DFT (r2SCAN) gives RaIrO3 (Pnma) a mean surface energy of the equilibrium morphology of 0.69 J/m^2, a surface area fraction of the dominant form on the equilibrium crystal shape of 45 %, a flatness of the Wulff polyhedron of 1.05, a crystal elongation from the Wulff construction of 2.17, a Wadell sphericity of the Wulff polyhedron of 0.85 and a formation energy of a 5 nm nanoparticle of -1.684 eV per atom.

r2SCAN+rVV10 predicts that LiSr2Zn2As3 (P63/mmc) has an atomic volume of 22.5 Å³/atom.

DFT (r2SCAN) predicts that Ni2Pd2Pt5 (I4/mmm) has an atomic volume of 14.3 Å³/atom.

r2SCAN+D4 predicts that HfTe (P4/nmm) has a bulk elastic modulus of 49 GPa.

r2SCAN+rVV10 predicts that Mg20Sb13 (C2/m) has a calculated band gap of 0.00 eV.

r2SCAN+rVV10 gives KGaSb4Si2Se12 (P-42c) an energy above the lowest-energy combination of other phases of 35 meV per atom.

DFT (r2SCAN) gives Fe7Si (Pm-3) a theoretical density of 7.37 g/cm3, a cohesive energy of 4.71 eV per atom and a DOS at EF of 0.636 per eV per atom. In the lab, Fe7Si (phase not stated) shows a density of 7.49 g/cm³ (initial density of shock-wave samples).

DFT (r2SCAN) predicts that a MgAl6SiAs8(010) slab (Pmn21) has a surface energy of 0.66 J/m^2.

hybrid DFT (HSE06) predicts that GeAs (C2/m) has a calculated smallest valence-to-conduction band separation at the same k-point of 1.63 eV and a calculated Eg (with SOC) of 1.62 eV. When GeAs (C2/m) is measured, the band gap is 0.8 eV (monoclinic layered, single crystal, 77 K, scanning tunnelling spectroscopy).

DFT (r2SCAN) gives a Cr3Si-type Ti3Pt(100) slab a surface energy of 2.24 J/m^2.

G0W0@r2SCAN gives AlP (Pbca) (start: r²SCAN) a min. Eg^dir (G0W0, r2SCAN start) of 3.43 eV and a difference between the direct and fundamental band gaps (G0W0 from r2SCAN) of 0.23 eV. Measurements on AlP (F-43m) find a smallest direct gap of 3.6 eV (298 K).

hybrid DFT (HSE06) gives Ag2BiBr2F3 (C2/m) an E_f of -1.40 eV per atom.

DFT (r2SCAN) gives an Y3Zr2Sn2Sb(011) slab (Cmcm) a surface energy of 1.33 J/m^2.

DFT (r2SCAN) predicts that Ca6Au5Sb (Immm) has an average vacancy-set energy of 0.79 eV.

a learned potential, quasi-harmonic to first order, on a structure that the potential relaxed and DFT didn't gives Ti5N4 (I4/m) a linear thermal expansion coefficient αc at 300 K calculated with a machine learning interatomic potential of 2.7 ×10⁻⁶ K⁻¹.

rev-vdW-DF2 predicts that a Hf2Te3(102) slab (P-4m2) has a surface energy of 0.41 J/m^2.

r2SCAN+U gives delafossite CuCoO2 (R-3m) an E_f of -1.06 eV per atom.

DFT (r2SCAN) gives Pt3AsSe5 (P31m) a theoretical density of 9.44 g/cm3, an energy above the lowest-energy combination of other phases of 59 meV per atom, a cohesive energy of 4.03 eV per atom and a DOS at EF of 0.19 per eV per atom.

r2SCAN+rVV10 gives Ba2ScRuAsO3 (P4/nmm) an E_f of -2.63 eV per atom.

r2SCAN+rVV10 predicts that V16Mo16O87Se (Cm) has a theoretical density of 3.88 g/cm3, an energy above the lowest-energy combination of other phases of 98 meV per atom and a cohesive energy of 5.72 eV per atom.

DFT (r2SCAN) predicts that RuRhZn6 (Fm-3m) has an E_f of -0.27 eV per atom.

DFT (r2SCAN) gives a Sm3Ni3Sb4(110) slab (I-43d) an adsorption energy of intact NH3 (r²SCAN) of -1.10 eV.

DFT (r2SCAN) gives a La2Y2NiBi3S(01-18) slab (R3m) (remark: on the Ni side of (01−18), next to Ni) a r2SCAN final-state (FS) energy of H2 split into neighbouring adsorbates of -0.65 eV.

DFT (r2SCAN) predicts that an Ag16PdTa15O47F(110) slab (P1) (remark: may be polar) has a surface energy of 1.10 J/m^2.

an optimally tuned hybrid with spin-orbit coupling predicts that BeSiAs2 (Pmc21) has a calculated band gap of 1.27 eV.

DFT (r2SCAN) gives Pt5Ga3 (Cmmm) a shear modulus of 51 GPa and a Young's modulus of 142 GPa.

DFT (r2SCAN) predicts that a MgB2C2(001) slab (Pbcm) (remark: on (001), C next to Mg, H to C) has a r2SCAN final-state (FS) energy of CH4 split into neighbouring adsorbates of -0.85 eV.

RPA, on RPBE's structures gives a TiRu4Al5(100) slab (Cmmm) (sites: 1) a hydrogen adsorption energy in the random phase approximation of -0.05 eV, an adsorption energy of CO in the random phase approximation of -0.31 eV and an atomic hydrogen adsorption energy minus CO adsorption energy within the random-phase approximation (RPA) of 0.26 eV.

r2SCAN+rVV10 predicts that the (001) surface of CuSc2InS4 (P2/m) has a surface energy of 0.20 J/m^2.

DFT (r2SCAN) predicts that Ru3B (P6322) has an atomic volume of 12.3 Å³/atom.

DFT (r2SCAN) gives an Er5Pd2Cu2(110) slab (I4/mmm) a WF of 3.24 eV.

DFT (r2SCAN) gives Co47Si23BH (Pm) a theoretical density of 7.64 g/cm3, an energy above the lowest-energy combination of other phases of 38 meV per atom, a cohesive energy of 4.97 eV per atom and a DOS at EF of 0.48 per eV per atom.